cubic BAs (space group F-43m)
functional: GGA-PBEsol
atomic volume: 14 A^3/atom
experiment: volume 13.63 Å³/atom (diffraction)

L12 Pt3Ga (space group Pm-3m), -0.75% uniaxial strain along [111]
functional: GGA-PBEsol
density of states within about 0.2 eV of the Fermi energy: 0.621 states/eV per atom
avg. Fermi velocity vF: 3.550 10⁵ m/s
elastic strain energy: 0.789 meV/atom
σ_uniaxial (tensile > 0): -2.241 GPa